{"compound": "SiSe2", "space_group": "P-3m1", "method": "HSE06 hybrid DFT", "theoretical minimum direct band gap [eV]": 1.840}
{"compound": "Cd2ZnS2Se", "space_group": "#44", "system": "-1.6% (010) biaxial strain", "method": "HSE06@PBE", "theoretical minimum direct band gap [eV]": 1.729}
{"compound": "Li2YTe2F", "space_group": "#65", "method": "BLYP", "theoretical minimum direct band gap [eV]": 1.081}
{"compound": "CdI2-type MgBr2", "method": "PBE+D4", "theoretical minimum direct band gap [eV]": 4.382, "expt.": "band gap 8.2 eV"}
{"compound": "LaYAl2O6", "space_group": "Imm2", "method": "GW (G₀W₀@PBE)", "theoretical minimum direct band gap [eV]": 6.075}
{"compound": "ZnSn3O4", "space_group": "P4mm", "system": "at 1.5 GPa", "method": "r²SCAN+rVV10", "theoretical minimum direct band gap [eV]": 1.808}
{"compound": "layered hexagonal AlN", "system": "+2.4% [0001] uniaxial strain", "method": "B3LYP", "theoretical minimum direct band gap [eV]": 4.979, "expt.": "AlN (F-43m): smallest direct gap 5.93 eV (film, spectroscopic ellipsometry)"}
{"compound": "alpha-Zn3P2", "space_group": "#137", "method": "r2SCAN meta-GGA", "theoretical minimum direct band gap [eV]": 0.670, "expt.": "band gap 1.5 eV (300 K, direct)"}
{"compound": "cubic K2SnBr6", "space_group": "Fm-3m", "method": "HSE06@PBE", "theoretical minimum direct band gap [eV]": 2.225}
{"compound": "CdZnTe2", "space_group": "#25", "system": "+0.5% (001) biaxial strain", "method": "DFT (PBE)", "theoretical minimum direct band gap [eV]": 0.726}
{"compound": "Sr2TiN2Br2", "space_group": "I4/mmm", "system": "at 5 GPa", "method": "GW (G₀W₀@PBE)", "theoretical minimum direct band gap [eV]": 1.202}
{"compound": "Al5P2As3", "space_group": "I-4m2", "system": "+1% uniaxial strain along [100]", "method": "HSE06 hybrid DFT", "theoretical minimum direct band gap [eV]": 2.227}
{"compound": "PbSnZnS3", "space_group": "P3m1", "method": "DFT-LDA", "remark": "doubtful: the gap is so narrow that the bands may be crossed or inverted", "theoretical minimum direct band gap [eV]": 0.628}
{"compound": "rutile MgF2", "method": "r2SCAN meta-GGA", "theoretical minimum direct band gap [eV]": 8.106, "expt.": "band gap 12.4 eV (reflectance)"}
{"compound": "cubic ZnS", "system": "-2% [111] uniaxial strain", "method": "DFT (PBEsol)", "theoretical minimum direct band gap [eV]": 2.031, "expt.": "unstrained ZnS (sphalerite, F-43m): band gap 3.6 eV"}
{"compound": "wurtzite CdTe", "space_group": "#186", "system": "strained +2.25% in shear between [0001] and [1-100]", "method": "PW91", "theoretical minimum direct band gap [eV]": 0.589, "expt.": "CdTe (P63mc): band gap 1.47 eV (film, UV-Vis absorption)"}